rhombohedral Ge2SnN4 (R3m) by PET-OMat-S (machine-learned potential) (remark: without LO-TO splitting) → highest zone-center phonon 808 cm-1
orthorhombic ordered Ge0.875Si0.125 (Amm2) by DFT (PBEsol) → lattice constant a 3.997 Å, lattice constant b 7.994 Å, lattice constant c 11.30 Å, density 4.934 g/cm³, mean distance to the nearest neighbour 2.434 Å
cubic AlFe2V (Fm-3m), +2% biaxial strain parallel to (110) by SevenNet-l3i5 (machine-learned potential) → lowest optical phonon at the zone centre (negative if imaginary) 194.0 cm⁻¹
tetragonal Zr2Nb2N3 (I4/mmm), uniaxial strain ε = +3.6% along [110] by r2SCAN meta-GGA → density of states within about 0.2 eV of the Fermi level 0.442 states/eV per atom
tetragonal BiPbFeSr (I4/mmm) by DFT-LDA (remark: not the ground state) → volume 26 Å³/atom
monoclinic ordered Ge0.5Si0.5O2 (P21/c), ε = +1% along [010], all other strain components zero by DFT (PBEsol) → mean distance to the nearest neighbour 1.789 Å, shortest distance from Ge to its first shell of neighbours 1.865 Å, longest distance from Ge to its first shell of neighbours 1.907 Å
hexagonal ZrW3Se8 (P-6m2) by DFT-LDA → calculated band gap 0.0 eV
orthorhombic ZrHf2CN2 (Imm2) by DFT (PBE) → formation energy -1.6 eV/atom
monoclinic Zn2As2O7 (C2/m) by DFT (PBE) → hole mass (harmonic mean over directions) 1.681 m_e
α-Ga2O3 (R-3c) by GW (G0W0 from PBE) → calculated band gap 4.7 eV [experimental value: band gap 5.1 eV (α, corundum)]
tetragonal ordered Zr0.5Ti0.5PdSn (P-4m2), 2 GPa by DFT (PBEsol) → volume 20 Å³/atom
trigonal Ir2CoSi6 (P-3m1), keeping the CoNi2Si6 lattice by RPBE → density of states within about 0.2 eV of the Fermi level 0.280 states/eV per atom
trigonal SnW3S5Se3 (P3m1), uniaxial strain ε = -3% along [11-20] by DFT-LDA → density of states within about 0.4 eV of the Fermi level 0.173 states/eV per atom
Ta2Nb3N5 (P-6m2), -2.25% biaxial strain in the (0001) plane by PW91 (remark: doubtful) → density of states within about 0.2 eV of the Fermi level 0.061 states/eV per atom
TaSi4C3Ge2 (P3m1) by GFN1-xTB (tight binding) → density of states within about 0.2 eV of the Fermi level 0.415 states/eV per atom
cuprite Cu2O, +3% biaxial strain parallel to (001) by rigid-ion Morse (force field) → volume 13 Å³/atom [experimental value: unstrained Cu2O (Pn-3m): volume 12.97 Å³/atom (diffraction)]
tetragonal WMgSr2O6 (I4/m), uniaxial strain ε = +0.8% along [001] by DFT (PBEsol) → mean transverse strain -0.234 %
trigonal GeBi3SbTe7 (P3m1), -1.5% biaxial strain parallel to (0001) by LDA (VWN) → calculated band gap 0.4 eV
monoclinic ordered Ga0.875Al0.125P0.75Sb0.25 (Pm) by MACE-MPA-0 (machine-learned potential) → formation energy -0.3 eV/atom
hexagonal ZnSiN2 (P-6m2) by r²SCAN+D3(BJ) → lowest optical phonon at the zone centre (negative if imaginary) -474.5 cm⁻¹
rhombohedral InB3N2As2 (R3m), 12 GPa by DFT (PBEsol) → volume 11 Å³/atom
monoclinic GeSi13 (Cm), -3% biaxial strain parallel to (001) by DFT (PBE) → calculated band gap 0.2 eV
beta-HgCu2I4 (I-42m), uniaxial strain ε = -1.2% along [110] by PET-MAD-S 1.6+D3(BJ) (machine-learned potential) → volume 32 Å³/atom [experimental value: unstrained HgCu2I4 (I-42m): volume 32.45 Å³/atom (diffraction)]
elpasolite YNaRb2F6 by revPBE → electron effective mass 0.54 m_e